Al2O6PbSr (space group P4/mmm), under 2 GPa
functional: DFT (LDA)
density of states within about 0.2 eV of the Fermi level: 0.491 states/eV per atom

Zn4S3O (space group P3m1), +1% biaxial strain in the (0001) plane
functional: PBE+D3(BJ)
volume: 18 Å³/atom

B2 TiRu (space group Pm-3m)
functional: SCAN
volume: 14 Å³/atom
experimental value: volume = 14.47 Å³/atom (diffraction)

PbSrTi2O6 (space group Fm-3m)
functional: DFT-PBEsol
bulk modulus: 188 GPa

ScBa2Cu3O7 (space group Pmmm)
functional: DFT-PBEsol
volume: 13 Å³/atom

ordered Si0.5Ge0.5O2 (space group Cmmm)
functional: DFT-PBE
remark: without LO-TO splitting
highest zone-center phonon frequency: 846 cm-1

ordered Hf0.25Zr0.75O2 (space group P-4m2), uniaxial [001] strain of +2.4%
functional: HSE06@PBE
calculated band gap: 6.2 eV

Al6NiPt3 (space group P3m1)
functional: PET-OMat-S (machine-learned potential)
shear modulus (Hill average): 74.04 GPa
Young's modulus (Hill average): 189.8 GPa
elastic constant C11: 231.3 GPa
elastic constant C12: 101.0 GPa
elastic constant C13: 91.25 GPa
elastic constant C33: 278.2 GPa

Mn2Al2PbSn (space group P4mm)
functional: MACE-MPA-0 (machine-learned potential)
lowest optical phonon at the zone centre (negative if imaginary): 75.61 cm⁻¹

N8PbSi5 (space group I-4)
functional: HSE06@PBE
calculated band gap: 3.5 eV

orthorhombic Ba2Cu3O7Y, +3% [100] uniaxial strain, lateral dimensions fixed
functional: DFT (r2SCAN)
mean distance to the nearest neighbour: 2.101 Å
shortest distance from Y to its first shell of neighbours: 2.413 Å
longest distance from Y to its first shell of neighbours: 2.413 Å

AlS3Y (space group Imma)
functional: SevenNet-0 (machine-learned potential)
lowest optical phonon at the zone centre (negative if imaginary): -93.93 cm⁻¹

Cd5S3Se2 (space group R3m)
functional: Stillinger-Weber (force field)
volume: 26 Å³/atom

Al2GaP3 (space group Cmc2_1), Cmc21 configuration, 44% heteroatomic pairs
functional: DFT-PBE
formation energy: -0.6 eV/atom

ordered Ba0.5Ca0.5HfO3 (space group I-42m)
functional: DFT-PBE
volume: 14 Å³/atom

Ge5Si9 (space group R3m)
functional: DFT-PBE
remark: without LO-TO splitting
highest zone-center phonon frequency: 482 cm-1

CoGaInLa (space group Cmmm)
functional: MACE-MPA-0 (machine-learned potential)
formation energy: -0.4 eV/atom

Ag3Sb (space group P-6m2)
functional: vdW-DF2
volume: 24 Å³/atom
experimental value: Ag3Sb (Pmm2): volume = 18.69 Å³/atom (diffraction)

ordered ZnSe0.25Te0.75 (space group Pm)
functional: Stillinger-Weber (force field)
lowest optical phonon at the zone centre (negative if imaginary): 65.51 cm⁻¹

titanium orthosilicate (TiSiO4) (space group F-43m)
functional: PBE+U
remark: doubtful
hole mass (harmonic mean over directions): 1.687 m_e

HfO2, sheet, -1.2% biaxial strain in its plane
functional: WC
ionization energy: 8.3 eV

Ge2SSe3 (space group P3m1)
functional: r2SCAN+rVV10
calculated band gap: 0.0 eV

zinc monoxide (ZnO) (space group F-43m)
functional: LDA+U
volume: 11 Å³/atom
experimental value: ZnO (P63mc): volume = 11.80 Å³/atom (diffraction)

RuWO5 (space group P4/nmm)
functional: MACE-MPA-0 (machine-learned potential)
remark: doubtful: it relaxed to a cell whose proportions differ from the given one's by over 8%
bulk modulus: 88 GPa